First-principles data

According to BEEF-vdW, Sc5Mn4Pd [P4/mmm] has a calculated E_gap of 0.0 eV. At the MS-PBEl level, VSn2PtSe8 [P3m1] shows a calculated E_gap of 0.0 eV. At the r²SCAN level, Cd2NiO3 [P-3m1] (↑↑↓↓) shows a calculated E_gap of 0.0 eV. According to GGA-PBEsol, NiCr2S4 [Fd-3m] (on the lattice of NiRh2S4) (remark: doubtful) has a calculated E_gap of 0.0 eV. At the M06-SX level, oxygen [P42/mnm] (pressure: 4 GPa) shows a calculated E_gap of 3.1 eV. At the AM05 level, AlHf2NbO8 [I-4m2] ((001) biaxial strain, ε = -2.4%) shows a calculated E_gap of 2.4 eV. According to HSE, scheelite scandium vanadate has a calculated E_gap of 4.1 eV. Experimentally, ScVO4 (I41/amd) has an optical gap of 3.49 eV (77 K, lowest band of the luminescence excitation spectrum). According to DD-RSH-CAM, ZnIn3AsSe4 [P1] (P1 order with 44% unlike pairs) has a calculated E_gap of 1.8 eV. At the HSE level, bismuth niobate [Cmc21] shows a calculated E_gap of 3.6 eV. In the lab, BiNbO4 (Pnna) shows a band gap of 3.08 eV (powder, diffuse reflectance). At the HSEsol+SOC level, Pb3O4 [Pbam] (+0.5% uniaxial strain along [100]) shows a calculated E_gap of 1.9 eV. In experiments on unstrained Pb3O4 (red lead, P42/mbc), the band gap is 2.14 eV. At the LDA level, xenon difluoride [I4/mmm] (under uniaxial strain of +1.5% in the [001] direction) shows a calculated E_gap of 2.2 eV. At the HSE level, CaNi2AlGa [I-4m2] shows a calculated E_gap of 0.0 eV. According to HSE, LiB3S5 [P1] has a calculated E_gap of 3.4 eV. At the vdW-DF2 level, WMo4Ni [P3m1] shows a calculated E_gap of 0.0 eV. At the rSCAN level, BaFeSeO6 [P312] (cell parameters taken from BaFeTeO6) shows a calculated E_gap of 0.8 eV. According to GGA-PBEsol, Mo2CrRuN4 [P-3m1] (9% unlike-species pairs, P-3m1 ordering) has a calculated E_gap of 0.0 eV.